Calculated properties

With HSE12, we obtain for the (10-10) Pt5Al surface (space group P-62m) (film thickness 16.6 Å) a theoretical bandgap energy of 0.00 eV.
Calculations on the (110) TaRhCoZn surface (space group F-43m) (film thickness 4.2 Å) with PBEsol yield a density of states within about 0.2 eV of the Fermi energy of 0.552 states/eV per atom and a maximum local spin moment of 0.000 Bohr magnetons.
Calculations on Sc2AsPO6 (space group R3m) with rSCAN yield a ΔH_mix relative to ScAsO3 (R3m) and ScPO3 (R3m) of 4.111 meV atom⁻¹.
With rVV10, we obtain for a sheet of SnGeSe4 (space group C2/c) (layer count 1) (remark: doubtful: the gap is so narrow that the bands may be inverted) a hole effective mass m_h* harmonically averaged over directions of 0.337 m0.
With LDA, we obtain for a neutral H interstitial in PtNi3Zn4 (space group Pmmm) (32-atom cell) a density of states within about 0.4 eV of the Fermi energy of 0.325 states/eV per atom.
With PBEsol, we obtain for the (110) FeCo5Ga4 surface (space group P4/mmm) (film thickness 8.0 Å) a density of states within about 0.2 eV of the Fermi energy of 0.718 states/eV per atom, a near-E_F spin polarization of -14.56 % and a maximum local spin moment of 2.859 Bohr magnetons.
With AM05, we obtain for the (100) surface of CdHg2Zn2Te5 (space group C2) (5.0 Å film) a conduction band minimum below the vacuum level of 2.86 eV.
Calculations on Pb3TeSeBr2 (space group P-1) with PET-MAD-S 1.6 (machine-learned potential) yield a polycrystalline shear wave velocity of 1.143 km/s and an elastic-constant Debye temperature T_D of 113.3 K.
Calculations on a Ge-for-Al substitution (GeAl) (next to 12 Al) in CuAl4 (space group I4/mmm) (on 1 of 20 sublattice sites) with r2SCAN yield a density of states within about 0.4 eV of the Fermi energy of 0.310 states/eV per atom.
With r2SCAN, we obtain for a Ti-for-Cd substitution (TiCd) in Cu2CdSiS4 (space group Pmn2_1) (on 1 of 4 sublattice sites) a total spin moment per cell of 2 Bohr magnetons and a maximum local spin moment of 1.507 Bohr magnetons.
Calculations on CuAgV2O6 (space group Immm) with r2SCAN yield a formation energy from the elements of -1.81 eV atom⁻¹.
With LDA, we obtain for the (100) Pb4Se3Te surface (space group Imm2) (film thickness 6.2 Å) (remark: doubtful: it includes the strain energy of another functional's geometry) a surface energy σ of 0.21 J/m².
With r2SCAN, we obtain for the (010) Ba2SrPd surface (space group Immm) (film thickness 9.1 Å) a nearest-neighbor distance averaged over all atoms of 3.071 Å, a slab thickness between the outermost nuclei of 6.304 Å and a minimum distance between any two atoms of 3.008 Å.
With r2SCAN, we obtain for a Sb-for-Te substitution (SbTe) (site 1 of 2) in Li2In2STe3 (space group C2) (on 1 of 12 sublattice sites) a substitutional energy of 1.57 eV.
Calculations on the (10-10) Ta2NiAl3 surface (space group P6_3/mmc) (film thickness 4.4 Å) with r2SCAN yield a nearest-neighbor distance averaged over all atoms of 2.523 Å, a slab thickness between the outermost nuclei of 3.033 Å and a minimum distance between any two atoms of 2.471 Å.
Calculations on Ti2RhNiSb2 (space group R3m) with PBEsol yield a V/N of 17.8 Å³/atom.
With PBEsol, we obtain for the (100) ScZrIn surface (space group I4mm) (film thickness 6.6 Å) a surface energy σ of 1.52 J/m².
Calculations on LaYMo2N6 (space group Pm) with HSE06 yield a theoretical bandgap energy of 2.28 eV.
With HSE12s, we obtain for the (11-20) Fe5Co surface (space group P-3m1) (film thickness 7.9 Å) an E_vac − E_F of 4.69 eV.
In experiments on Mg2GeO4 (Fd-3m), the volume is 10.01 Å³/atom (diffraction). With vdW-DF-C09, we obtain for magnesium orthogermanate (space group Fd-3m) a V/N of 10.3 Å³/atom.
With HSE06, we obtain for Na3LiCa4Tl4Sn4 (space group P-43m) a hole effective mass m_h* harmonically averaged over directions of 0.100 m0.
Calculations on yttrium vanadate (space group I4_1/amd) with LDA (remark: doubtful: it includes the strain energy of another functional's geometry) yield a formation energy from the elements of -3.36 eV atom⁻¹.
With LDA, we obtain for an In-for-Tl substitution (InTl) (next to 2 At and 4 Br) in Tl4Br3At (space group Cmmm) (on 1 of 16 sublattice sites) (remark: doubtful: it includes the strain energy of another functional's geometry) a substitutional energy of 0.36 eV.
Calculations on a Ru-for-Ir substitution (RuIr) (5-fold site) in Ir5Ge7 (space group I4mm) (on 1 of 15 sublattice sites) with PBEsol yield a density of states within about 0.4 eV of the Fermi energy of 0.408 states/eV per atom.